compound; space group; system; method; remark; result; experiment
CsKAuP; #11; -; DFT-r2SCAN; doubtful; "mean electronic dielectric constant ε_∞ 6.161; static refractive index n(0) averaged over directions 2.482"; -
K2HfF4BrCl; #8; at 1.5 GPa; EV93; -; "mean electronic dielectric constant ε_∞ 2.450; static refractive index n(0) averaged over directions 1.565"; -
NaCdIrH6; #216; on the lattice of NaMgIrH6; DFT (LDA); -; "mean electronic dielectric constant ε_∞ 5.366; static refractive index n(0) averaged over directions 2.316; extraordinary minus ordinary refractive index 0.000"; -
CaMg5Se6; #8; -; DFT-PBEsol; -; "mean electronic dielectric constant ε_∞ 4.660; static refractive index n(0) averaged over directions 2.159"; -
Sr2Ta2O7; #63; -; DFT-r2SCAN; -; "mean electronic dielectric constant ε_∞ 4.123; static refractive index n(0) averaged over directions 2.030"; -
MgZn7S4O4; #8; -; DFT-PBEsol; doubtful; "mean electronic dielectric constant ε_∞ 5.580; static refractive index n(0) averaged over directions 2.362"; -
NaLiMgSe2; I-4m2; -; DFT-PBEsol; -; "mean electronic dielectric constant ε_∞ 4.740; static refractive index n(0) averaged over directions 2.177; extraordinary minus ordinary refractive index -0.023"; -
NaHfZrN3; #12; -; DFT-PBEsol; -; "mean electronic dielectric constant ε_∞ 7.941; static refractive index n(0) averaged over directions 2.818"; -
NaNbO3; #160; -; r2SCAN+D3(BJ)-ATM; -; "mean electronic dielectric constant ε_∞ 4.763; static refractive index n(0) averaged over directions 2.182; extraordinary minus ordinary refractive index -0.089"; -
hexagonal perovskite BaNiO3; -; +3% biaxial strain in the (0001) plane; DFT-PBEsol; doubtful; "mean electronic dielectric constant ε_∞ 6.070; static refractive index n(0) averaged over directions 2.464"; -
CdGa4P4Se; R3m; +0.5% uniaxial strain along [0001]; DFT-PBEsol; doubtful; "mean electronic dielectric constant ε_∞ 10.44; static refractive index n(0) averaged over directions 3.231"; -
CuAu5As2; #139; -; DFT-r2SCAN; doubtful; "mean electronic dielectric constant ε_∞ 12.85; static refractive index n(0) averaged over directions 3.584"; -
B3 BeSe; -; -; PBEsol+D3(BJ); -; "mean electronic dielectric constant ε_∞ 6.165; static refractive index n(0) averaged over directions 2.483; extraordinary minus ordinary refractive index 0.000"; electronic permittivity = 6.1
Ge4TeSeS4; #1; -; DFT-PBEsol; -; "mean electronic dielectric constant ε_∞ 6.812; static refractive index n(0) averaged over directions 2.610"; -
YGa3N4; Pmm2; -; DFT (LDA); -; "mean electronic dielectric constant ε_∞ 6.750; static refractive index n(0) averaged over directions 2.598"; -
MgIn2Cl4; C2/m; -; DFT-PBEsol; -; "mean electronic dielectric constant ε_∞ 4.499; static refractive index n(0) averaged over directions 2.121"; -